r²SCAN predicts that Cu2Ag4Au2Al (Cm) has an energy of formation of -0.04 eV per atom.
r²SCAN+D3(BJ)-ATM predicts that the (0 1 0) facet of Sr3In4Al2 (C2/m) (d_slab = 9.7 Å) has a calculated band gap of 0.00 eV.
HSE06 predicts that the (11-20) facet of ULa2O6 (P-3m1) (d_slab = 7.8 Å) has a surface energy of 0.89 J/m².
GAM predicts that a 2D sheet of HfZr2Se2Te4 (Cm) (2-layer slab) has a density of states within about 0.2 eV of the Fermi level of 0.220 states/eV per atom.
HSE06 predicts that ScNbCo2Sb2 (Pmn21) has a volume of 17.5 Å³ per atom.
RS-DDH gives Cr substituting for Sn in Sr2SnO4 (P42/ncm) (1 in 4) (remark: doubtful) a calculated widest gap near the Fermi level of 3.443 eV. Experiment gives undoped Sr2SnO4 (Cmce) an optical gap of 4.6 eV (roughly, at an unstated temperature, by optical absorption).
PBEsol gives the (1 1 0) facet of Zr2RuPd (P4/mmm) (d_slab = 9.1 Å) a calculated band gap of 0.00 eV.
PBEsol+U gives Ti substituting for I (site 2 of 2) in a sheet of LiInI4O12 (1 in 8) a net spin moment of the cell of 1 μB and a largest spin moment on one atom of 0.772 μB.
HSEsol gives the (0 1 0) facet of CoIn2 (Fddd) (d_slab = 4.7 Å) (remark: doubtful) a work function of 4.28 eV.
r²SCAN+SOC gives the (1 1 0) facet of Pd2Ag2Al (I4/mmm) (d_slab = 6.1 Å) a work function of 4.40 eV.
HSE06 predicts that the (1 1 0) facet of La2AgCu (P4/mmm) (d_slab = 5.2 Å) (remark: doubtful: it includes the strain energy of another functional's geometry) has a surface energy of 0.81 J/m².
LDA predicts that LuWN3 (R3c) has a calculated band gap of 1.60 eV.